Calculated properties

KInS2 [Pna21], +2% biaxial strain in the (100) plane, other dimensions held / HSE06 / calculated VBM–CBM gap 3.00 eV
CuInSnO4 [Imma] / TASK / calculated VBM–CBM gap 0.00 eV
BrI [Cmcm, orthorhombic], (001) in-plane biaxial strain of -1% / revPBE0 / calculated VBM–CBM gap 3.00 eV
KCdGeO3F [P-6m2] / HSE06@PBE / calculated VBM–CBM gap 2.53 eV
C8H6N2O2S4 [P-1], at 4 GPa / HSE06+D3 / calculated VBM–CBM gap 1.46 eV
CdGePSb [I212121, orthorhombic] / PBEsol+D3 / calculated VBM–CBM gap 0.00 eV
AlBCu2S4 [P1, triclinic] / HSE06 / calculated VBM–CBM gap 1.87 eV
Ag6O7Si2 [P2/c, monoclinic] / HSE06 / calculated VBM–CBM gap 1.39 eV
Cu3Rh [P63/mmc, hexagonal] / r2SCAN / calculated VBM–CBM gap 0.00 eV
Hf2NiSbTi4 [Pm, monoclinic], (100) in-plane biaxial strain of +1.6% / PBEsol+DMFT / calculated VBM–CBM gap 0.00 eV
S3SeSn4 [Amm2, orthorhombic], under an applied pressure of 1.5 GPa / HSE06 / calculated VBM–CBM gap 0.44 eV; vs measured: SnS0.75Se0.25 (alloy, orthorhombic, Pnma): smallest direct gap 1.2 eV (film, UV-Vis transmission)
CaMoO8Tl2W [R3m, rhombohedral] / r2SCAN50 / calculated VBM–CBM gap 6.94 eV
CSi6Ta10 [P-31m, trigonal] / revTPSS / calculated VBM–CBM gap 0.00 eV
S2Sc3Te [P-3m1, trigonal] / HSE06+D3(BJ) / calculated VBM–CBM gap 0.00 eV
Sn2H2Cl4 [P21/c] / OFR2 / calculated VBM–CBM gap 3.37 eV
AgNb2 [P4/nmm, tetragonal] / PBEsol / calculated VBM–CBM gap 0.00 eV
In2B4PSb5 [P3m1], +0.75% biaxial strain in the (0001) plane / HSE06 / calculated VBM–CBM gap 0.00 eV
GeO2 [I4/m, tetragonal] / HSE06 / calculated VBM–CBM gap 4.92 eV; vs measured: GeO2 (rutile, P42/mnm): band gap 4.68 eV (10 K, optical absorption)
Nb3SnS5Se3 [P3m1], at 1.5 GPa / HSE06 / calculated VBM–CBM gap 0.00 eV
Mg2O7Zn5 [Imm2, orthorhombic], ordered Imm2 structure with 29% unlike-atom pairs / vdW-DF / calculated VBM–CBM gap 1.41 eV
Al4Ge2La3 [C2/m, monoclinic] / r2SCAN / calculated VBM–CBM gap 0.00 eV
C4Ta7Zr [Pm, monoclinic] / rev-vdW-DF2 / calculated VBM–CBM gap 0.00 eV
S6SeSn4Te [P3m1, trigonal], in the unit cell of Zr4S6SeTe / HSE06 / calculated VBM–CBM gap 0.00 eV
BaCa3Rh6Cu2 [R3m], on the lattice of BaCa3Pt6Cu2 / PBEsol / calculated VBM–CBM gap 0.00 eV
HfSe2SnTe2 [P3m1, trigonal] / LDA / calculated VBM–CBM gap 0.00 eV
MoTaW6 [P4/mmm, tetragonal] / v2-sregTM / calculated VBM–CBM gap 0.00 eV
Hf5Ga2C3 [R-3m], +1.6% biaxial strain in the (10-10) plane / r2SCAN / calculated VBM–CBM gap 0.00 eV
C2Fe2La [I4/mmm, tetragonal] / HISS / calculated VBM–CBM gap 0.00 eV
ClCoIO2Sr2 [I4mm, tetragonal] / r2SCAN / calculated VBM–CBM gap 0.00 eV
Bi2OSSr5 [P4/mmm, tetragonal] / HSE06 / calculated VBM–CBM gap 1.45 eV
MgPb2Te6Zn3 [Pmm2, orthorhombic] / DD-r2SCANH / calculated VBM–CBM gap 1.44 eV
21H-CSi [P3m1, trigonal] / r2SCAN / calculated VBM–CBM gap 1.97 eV; vs measured: CSi (6H, P63mc): band gap 3.02 eV (298 K)